{"compound": "ZrSnS4", "space_group": "P2/m", "system": "+2% uniaxial strain along [001]", "method": "LDA", "lowest optical phonon frequency at Γ (imaginary shown as negative) [cm⁻¹]": 40.89}
{"compound": "Pt3NiAl4", "space_group": "R3", "system": "+3% uniaxial strain along [11-20]", "method": "EAM (force field)", "E_strain [meV per atom]": -0.768, "uniaxial stress (+ tensile, − compressive) [GPa]": -0.542}
{"compound": "Fe2Pt2PdNi", "space_group": "Cm", "system": "+2.4% uniaxial strain along [100]", "method": "LDA", "unit-cell edge length a [Å]": 8.357, "cell length b [Å]": 3.718, "c [Å]": 5.221, "D_calc [g/cm3]": 14.29, "average nearest-neighbor distance [Å]": 2.591, "minimum distance from Pt to its nearest neighbors [Å]": 2.586}
{"compound": "LaAl2", "space_group": "P6/mmm", "method": "PBEsol", "heat of formation [eV per atom]": -0.45, "measured": "LaAl2 (Fd-3m): formation enthalpy = -36 kcal/mol (298 K)"}
{"compound": "K4P3", "space_group": "Cmcm", "method": "PET-OMat-S (machine-learned potential)", "atomic volume [Å³/atom]": 30.9, "measured": "volume = 29.86 Å³/atom (diffraction)"}
{"compound": "WMoS2Se2", "space_group": "P3m1", "method": "PBE+D3(BJ)", "atomic volume [Å³/atom]": 18.5}
{"compound": "BiFeTe3", "space_group": "Pm-3m", "method": "PBE", "D_calc [g/cm3]": 7.857, "average nearest-neighbor distance [Å]": 2.790, "unit-cell edge length a [Å]": 5.153, "average Bi-site bond length (12 nearest neighbors) [Å]": 3.644}
{"compound": "MgGeO3", "space_group": "C2/m", "system": "on the lattice of MgSiO3", "method": "MACE-MPA-0 (machine-learned potential)", "Voigt–Reuss–Hill shear modulus [GPa]": 73.13, "Hill Young's modulus E_H [GPa]": 191.6, "Hill-averaged Poisson ratio": 0.310, "longitudinal wave velocity of the polycrystalline aggregate [km s⁻¹]": 7.580, "transverse wave speed c_T in a polycrystalline solid [km s⁻¹]": 3.979, "Debye temperature derived from elastic moduli [K]": 606.6, "measured": "unstrained MgGeO3 (ilmenite structure, R-3): longitudinal speed of sound = 7.97 km/s (polycrystal), transverse speed of sound = 4.21 km/s (polycrystal)"}
{"compound": "Mg5Zn", "space_group": "P2/m", "method": "LDA (VWN)", "remark": "doubtful", "density of states within about 0.4 eV of the Fermi energy [states/eV per atom]": 0.353}
{"compound": "MoO3-II", "space_group": "P21/m", "system": "-0.5% uniaxial strain along [010]", "method": "LDA", "atomic volume [Å³/atom]": 11.8, "measured": "unstrained MoO3 (Pnma): volume = 12.68 Å³/atom (diffraction)"}
{"compound": "cotunnite-type CaH2", "space_group": "Pnma", "system": "-2.4% biaxial strain in the (010) plane", "method": "PBE", "remark": "doubtful", "hole effective mass m_h* harmonically averaged over directions [mₑ]": 2.176}
{"compound": "V2SiGe", "space_group": "Pmmm", "method": "PET-OMAD-S (machine-learned potential)", "remark": "without LO-TO splitting", "top zone-centre optical mode [cm⁻¹]": 391}